Calculated properties

monoclinic Ga3Al3As5Sb (space group Cm) (+2% biaxial strain in the (001) plane, other dimensions held) was studied in PBE+D3(BJ), where its computed electronic band gap equals 0.35 eV.

tetragonal CSi5N8 (space group I-4) (-1.5% uniaxial strain along [001], other dimensions held) was studied in HSE06@PBE, where its computed electronic band gap equals 3.71 eV.

Within HSE03, an ultrathin sheet of TiZr2S6 (+1.2% uniaxial strain in its plane, at right angles to a shortest lattice vector) is found to have a computed electronic band gap of 1.25 eV.

Within LDA, hexagonal K3P (space group P63/mmc) (remark: doubtful: the gap is so narrow that the bands may be crossed or inverted) is found to have a computed electronic band gap of 0.09 eV.

Within PBE0@PBE, ferroelectric LiTaO3 (+0.5% uniaxial strain along [11-20]) is found to have a computed electronic band gap of 6.30 eV. In the lab, unstrained LiTaO3 (R3c) shows a band gap of 4.8 eV (powder, UV-vis diffuse reflectance).

tetragonal Sc2CN (space group P4/mmm) was studied in PBE, where its computed electronic band gap equals 0.00 eV.

SnSi4C5 (space group P3m1) (+1.12% shear strain between [1-100] and [11-20]) was studied in PBE, where its computed electronic band gap equals 0.77 eV.

bcc K (at 2 GPa) was studied in PBE, where its computed electronic band gap equals 0.00 eV. Experimentally, K (Im-3m) at ambient pressure has a band gap of 0 eV (a metal, no gap).

SrCa2F6 (space group I4/mmm) (-1% biaxial strain in the (001) plane) was studied in PBE0, where its computed electronic band gap equals 9.73 eV.

W3ReO12 (space group Pmm2) was studied in PBEsol, where its computed electronic band gap equals 0.00 eV.

orthorhombic ordered InP0.25As0.5Sb0.25 (space group Aem2) was studied in vdW-DF-cx, where its computed electronic band gap equals 0.00 eV.

Within PBEsol, orthorhombic Ag2CuSn (space group Pmn21) is found to have a computed electronic band gap of 0.00 eV.

Within PBE, an ultrathin sheet of TiSSe is found to have a computed electronic band gap of 0.49 eV.

Within HSE06+D3(BJ), cubic Mg2Pb (space group Fm-3m) (at 1.5 GPa) is found to have a computed electronic band gap of 0.31 eV.

Within HSE06@PBE, rhombohedral NaSbSSe (space group R3m) is found to have a computed electronic band gap of 1.39 eV.

monoclinic Ge3C (space group P2/m) (+2.4% biaxial strain in the (001) plane) was studied in PBE, where its computed electronic band gap equals 0.00 eV.

Within LDA, monoclinic CrBiMoSb3 (space group Pm) is found to have a computed electronic band gap of 0.00 eV.

Within GFN1-xTB (tight binding), alpha-Si3N4 (space group P31c) (-2% biaxial strain in the (0001) plane) is found to have a computed electronic band gap of 5.11 eV. In experiments on unstrained Si3N4 (P31c), the optical gap is 5.6 eV (powder, diffuse reflectance edge).

Within LDA (VWN), ThFe2 (space group Fd-3m) (at 3 GPa) is found to have a computed electronic band gap of 0.00 eV.

Within PBE, tetragonal GeInGaS4 (space group I-4m2) is found to have a computed electronic band gap of 0.00 eV.

Within r2SCAN+D3(BJ), tetragonal TlSbO2 (space group P4mm) (-2.25% biaxial strain in the (001) plane) is found to have a computed electronic band gap of 1.20 eV.

Within r2SCAN, rhombohedral CsGeCl3 (space group R3m) (+0.75% biaxial strain in the (0001) plane) is found to have a computed electronic band gap of 2.49 eV.

tetragonal CuGeO2 (space group P4/nmm) was studied in HSEsol, where its computed electronic band gap equals 0.00 eV.

zircon LuVO4 (+4.5% uniaxial strain along [001], other dimensions held) was studied in HSEsol, where its computed electronic band gap equals 4.20 eV. Experimentally, unstrained LuVO4 (I41/amd) has a band gap of 3.76 eV (optical absorption).